Simulation summary

We ran r2SCAN on OsSi$_2$P$_4$ (Pmn2$_1$) and found that its magnetic moment is 0.00 μ_B/atom. We ran r2SCAN on Li$_2$BeC (Cmcm) and found that its formation energy is 0.02 eV/atom. When elpasolite Rb$_2$KScF$_6$ is calculated with r2SCAN, the mass density is 3.34 g/cc, the decomposition energy (negative if stable) is 10 meV/atom and the cohesive energy per atom is 4.72 eV/atom. When CsAlTi2O6 (C2/c) is calculated with r2SCAN+rVV10, the calculated VBM–CBM gap is 3.51 eV. We ran r2SCAN on ThCoIrSi2 (P4/nmm) and found that its calculated VBM–CBM gap is 0.00 eV. We ran r2SCAN+U on Sr2TiVO6 (P4/mmm) and found that its largest atomic magnetic moment is 0.83 μB, its magnetic polarization J is 0.00 T, its modulus of the electron spin polarization P(E$_F$) is 0.0 % and its magnetic energy difference ΔE = E$_{other}$ − E$_{FM}$ (lowest-energy other order) is -2 meV per magnetic atom. When RhVO$_4$ (I4$_1$md) is calculated with r2SCAN+rVV10, the formation energy is -1.88 eV/atom. When orthorhombic perovskite CuSeO$_3$ is calculated with r2SCAN+rVV10, the largest atomic magnetic moment is 0.67 μB, the magnetic polarization J is 0.20 T and the magnetic energy difference ΔE = E$_{other}$ − E$_{FM}$ (lowest-energy other order) is 7 meV per magnetic atom. As measured, it has a saturation moment per atom of 0.16 μB (powder, SQUID magnetometry in 1 T). As measured, CuSeO3 (monoclinic, P21/c) has an ordered moment of 0.46 μB (for Cu, 1.5 K, neutron diffraction). We ran r2SCAN+U+rVV10 on Co$_2$TeO$_6$ (P4$_2$/mnm) and found that its V/N is 9.5 Å³/atom. We ran r2SCAN+U on CuCrF6 (R32) and found that its mass density is 4.26 g/cc and its decomposition energy (negative if stable) is 8 meV/atom. When LuSI (Pmmn) is calculated with HSE06, the calculated direct gap E$_g$^dir is 3.41 eV. We ran r2SCAN+rVV10 on RaBaBr$_4$ (I4$_1$/amd) and found that its V/N is 38.9 Å³/atom.